Computed values

| Compound | Symmetry | System | Method | Remark | Result | measured |
|---|---|---|---|---|---|---|
| Sn2PbSiO8 | I-4m2 | - | MACE-MPA-0 (machine-learned potential) | without LO-TO splitting | highest Γ-point phonon frequency 867 cm-1 | - |
| ordered Mg0.5Cd0.5I2 | - | two-dimensional structure | PBEsol | - | a 4.175 Å; b 7.235 Å; mean NN distance 2.925 Å; separation of the outermost nuclei along the surface normal 3.395 Å | - |
| tetragonal ZnPbTe2 | #115 | - | SCAN | - | electron band mass 0.23 m_e | - |
| La2Sc2PbSi | I4mm | - | PBEsol | - | volume per atom 27 Å³/atom | - |
| monoclinic HfO2 | P21/c | +0.75% biaxial strain in the (001) plane | PBEsol | - | longest Hf bond length in the first coordination shell 2.229 Å; strain perpendicular to the (001) plane -0.676 % | - |
| rhombohedral ordered Mg0.5Zn0.5O | #160 | - | LDA | - | min. optical phonon freq. at Γ (imag. as negative) 75.80 cm-1; average high-frequency dielectric constant 3.810; mean long-wavelength refractive index 1.952 | - |
| zinc-blende aluminum phosphide | - | - | SevenNet-l3i5 (machine-learned potential) | - | volume per atom 21 Å³/atom | - |
| rhombohedral barium titanate | - | - | rigid-ion Morse (force field) | doubtful | K_0 163 GPa | bulk modulus = 124 GPa (rhombohedral perovskite, 175 K, high-pressure neutron powder diffraction) |
| C14 Mn2Nb | - | -0.5% uniaxial deformation along [11-20] | MACE-MPA-0 (machine-learned potential) | - | strain-induced change in total energy 0.166 meV atom⁻¹; applied uniaxial stress (σ > 0 for tension) -0.806 GPa | - |
| θ-TaN | P-6m2 | +3% biaxial strain in the (0001) plane | r2SCAN | - | density of states N(E) averaged over approximately E_F ± 0.2 eV 0.032 states/eV per atom; strain-induced change in total energy 46.98 meV atom⁻¹; mean in-plane stress σ_∥ (positive = tensile) 22.15 GPa | - |
| B3 aluminum antimonide | - | +1% uniaxial deformation along [111] | PBE+D3(BJ) | - | computed minimum direct band gap 1.442 eV | unstrained AlSb (zincblende, F-43m): smallest direct gap = 2.3 eV (295 K, critical point E0, electroreflectance) |
| GeZr2O6 | C222 | - | PBE | - | electron band mass 0.70 m_e | - |